Task: estimate the PBE result for a freestanding sheet of SnSe$_{2}$ (in-plane uniaxial ε = +2.4%, ⊥ shortest lattice translation).
Answer: lowest optical phonon frequency at Γ (imaginary shown as negative) 102.4 cm^-1

Q: What does PBE+D3(BJ) give for ordered Ba$_{0.5}$Sr$_{0.5}$O$_{10}$ (P422) (-2% axial strain in the [110] direction)?
A: The unit cell dimension a is 5.693 Å, the cell length c is 9.168 Å, the ρ is 3.046 g/cm3, the average nearest-neighbour interatomic distance is 1.399 Å, the minimum first-shell distance around O is 1.233 Å and the longest O bond length in the first coordination shell is 1.277 Å.

Q: What does PBE give for MgLi (P-6m2) (biaxially strained by +0.75% in the (10-10) plane)?
A: The cell length c is 5.104 Å, the ρ is 1.210 g/cm3, the average nearest-neighbour interatomic distance is 3.104 Å, the minimum first-shell distance around Li is 3.104 Å, the longest Li bond length in the first coordination shell is 3.138 Å and the strain perpendicular to the (10-10) plane is -0.691 %.

Q: What does r2SCAN give for Sn$_{2}$NaAs$_{2}$ (R-3m) ([1-100] axis strained by +2.4%, remaining dimensions unchanged)?
A: The electronic density of states near the Fermi level (within about 0.2 eV) is 0.288 states/eV per atom.

Task: estimate the MACE-MPA-0 (machine-learned potential) result for NiCoFe$_{2}$ (Pmmm) (biaxially strained by +3% in the (100) plane).
Answer: strain energy 17.31 meV/atom and mean biaxial stress (tension positive) 8.147 GPa

Task: estimate the PBEsol result for MgCdTe2 (I-42d).
Answer: E$_{form}$ -0.60 eV atom⁻¹

Task: estimate the PBEsol result for wurtzite CuCl (P63mc).
Answer: atomic volume 18.4 Å³ per atom
In experiments on it, the volume is 21.25 Å³/atom (diffraction).

Q: What does PBE give for ordered Sn$_{0.2}$Ge$_{0.8}$ (R3m) (+2.4% biaxial (010) strain at constant perpendicular cell length)?
A: The strain energy is 10.45 meV/atom and the mean biaxial stress (tension positive) is 2.565 GPa.

Q: What does PBE give for NbKO$_{3}$ (Amm2) (Amm2 starting geometry)?
A: The lowest optical phonon frequency at Γ (imaginary shown as negative) is 38.43 cm^-1, the mean electronic dielectric constant ε$_{∞}$ is 5.133 and the static refractive index n(0) averaged over directions is 2.266.
Experiment gives it an electronic permittivity of 4.69 and a refractive index of 2.3.

Q: What does PBEsol0 give for HfTiO4 (I-4m2) (+2.4% biaxial strain in the (001) plane)?
A: The calculated minimum direct band gap is 4.670 eV.

Q: What does PBE give for NaCl-type SnSe?
A: The ρ is 5.925 g/cm3, the average nearest-neighbour interatomic distance is 3.026 Å, the unit cell dimension a is 6.052 Å and the mean bond length between the Sn site and its 6 nearest neighbours is 3.026 Å.
As measured, it has a = 5.99 Å (NaCl type, 298 K). As measured, SnSe (orthorhombic, Pnma) has a density of 6.18 g/cm³.

Q: What does PET-OMat-S (machine-learned potential) give for Cu$_{6}$Ca$_{2}$P$_{5}$ (I4/mmm) (biaxially strained by -1% in the (001) plane)?
A: The strain energy is 1.292 meV/atom and the mean biaxial stress (tension positive) is -1.399 GPa.

Task: estimate the PBE result for W2IrNi (Pmm2) (remark: without LO-TO splitting).
Answer: highest optical phonon frequency at Γ 221 cm^-1

Q: What does rVV10 give for Sn$_{4}$C$_{9}$Si$_{3}$ (P3m1)?
A: The unit cell dimension a is 2.991 Å, the cell length c is 27.55 Å, the ρ is 5.191 g/cm3, the average nearest-neighbour interatomic distance is 1.882 Å, the minimum first-shell distance around C is 1.548 Å and the longest C bond length in the first coordination shell is 2.219 Å.

Task: estimate the optB88-vdW result for BeZnSeTe (P3m1) (+0.75% biaxial strain in the (0001) plane).
Answer: atomic volume 23.5 Å³ per atom

Task: estimate the PBEsol result for beta-Sn$_{3}$N$_{4}$.
Answer: relative total energy (P31c phase taken as zero) -3.05 meV/atom